At the optB88-vdW level, an isolated sheet of Ge2SSe (+2% biaxial strain in its plane) shows a CBM depth below vacuum of 3.51 eV.
According to optB88-vdW, rock-salt CaS in Fm-3m has a mean atomic volume of 23.1 Å³ per atom. In experiments on it, the volume is 23.03 Å³/atom (diffraction).
According to PET-OMat-S (machine-learned potential), Ca6N2PSb in P4/mmm has a compression modulus of 58 GPa.
According to DFT (PBEsol), BiNaO3 in R3c has a density of 6.992 g cm⁻³, a mean distance to the closest neighbouring atom of 2.137 Å, an a of 5.697 Å, a unit-cell parameter c of 14.20 Å and a mean distance between the bismuth site and the 6 closest atoms of 2.122 Å. In experiments on BiNaO3 (R-3), the density is 6.5 g/cm³ (given as relative density).
At the MACE-MPA-0 (machine-learned potential) level, CdMn5Se in P4/mmm shows a mean atomic volume of 15.6 Å³ per atom.
At the DFT (PBE) level, Sr2TiRuO6 in P4/mmm (-1.5% uniaxial strain along [100]) shows a near-Fermi-level density of states (DOS, window half-width ≈ 0.2 eV) of 0.398 states/eV per atom, a total energy per atom referenced to zero strain of 2.209 meV/atom and a uniaxial stress (tension positive) of -3.484 GPa.
At the MACE-MPA-0 (machine-learned potential) level, Mg2Zn3O5 in Imm2 (+1% biaxial strain in the (001) plane, other dimensions held) shows a total energy per atom referenced to zero strain of 1.982 meV/atom and a mean in-plane stress (negative in compression) of 2.509 GPa.
According to DFT (PBE), CuPt-type GaInAs2 (+1.5% biaxial strain in the (0001) plane) has a mean atomic volume of 27.6 Å³ per atom.
At the r2SCAN meta-GGA level, antiperovskite GaFe3C (spins ferromagnetic) shows a total magnetic moment per atom of 1.21 μB per atom.
According to CHGNet 0.3.0 (machine-learned potential), Mo2ScCsO8 in P-3m1 (+1% uniaxial strain along [1-100], other dimensions held) has a total energy per atom referenced to zero strain of 0.369 meV/atom and a uniaxial stress (tension positive) of 0.534 GPa.
At the DFT (PBEsol) level, CuAuCs2O2 in C2/m shows a compression modulus of 20 GPa.
At the MACE-MPA-0+D3(BJ) (machine-learned potential) level, PbCuF6 in P-1 shows a mean atomic volume of 14.3 Å³ per atom.
At the r2SCAN meta-GGA level, CuTe2I in P2_1/c (+6.75% shear strain between [001] and [010]) shows a calculated bandgap of 0.82 eV. In the lab, unstrained CuTe2I (P21/c) shows an optical gap of 1.2 eV (single crystal, 298 K, spectral reflectance).
According to HSE06@PBE, GaAl2InS6 in R3 (+1.2% biaxial strain in the (11-20) plane) has a calculated bandgap of 2.68 eV.
At the PBEsol0 level, Cu2GaScO4 in P-3m1 shows a calculated bandgap of 3.21 eV.
According to DFT (PBEsol), rocksalt SnTe (+1% biaxial strain in the (001) plane) has a total energy per atom referenced to zero strain of 2.429 meV/atom and a mean in-plane stress (negative in compression) of 1.379 GPa.
According to PET-OMAD-S+D3(BJ) (machine-learned potential), Sn2PbBaO6 in Amm2 (+1% biaxial strain in the (001) plane) has a total energy per atom referenced to zero strain of 2.503 meV/atom and a mean in-plane stress (negative in compression) of 2.882 GPa.
According to DFT (PBEsol), K4Ag2AsBi in Amm2 (+1.5% biaxial strain in the (001) plane) (remark: without LO-TO splitting) has a highest Γ-point phonon frequency of 213 cm^-1.
According to optB88-vdW, Nb5ZrN6 in Cmmm has a near-Fermi-level density of states (DOS, window half-width ≈ 0.4 eV) of 0.484 states/eV per atom.
At the r2SCAN meta-GGA level, W2HfCN2 in P3m1 (on the lattice of HfNb2CN2) shows a near-Fermi-level density of states (DOS, window half-width ≈ 0.2 eV) of 0.483 states/eV per atom.
At the DFT (PBEsol) level, Ti7HfSi8 in Pmmm shows a distance from silicon to the furthest atom in its first coordination sphere of 2.924 Å.
According to PET-OMAD-S (machine-learned potential), HfTi2TaN4 in P3m1 (+3.6% shear strain between [0001] and [1-100]) has a total energy per atom referenced to zero strain of 4.846 meV/atom and a shearing stress of 4.189 GPa.
According to DFT-LDA, SnCa6GeO2 in P4/mmm (-1.2% biaxial strain in the (001) plane) has a total energy per atom referenced to zero strain of 2.676 meV/atom and a mean in-plane stress (negative in compression) of -1.857 GPa.
According to PET-OMat-S+D3(BJ) (machine-learned potential), MgSiO3 ilmenite has a mean atomic volume of 8.9 Å³ per atom. Experimentally, MgSiO3 (R-3) has a volume of 8.75 Å³/atom (diffraction).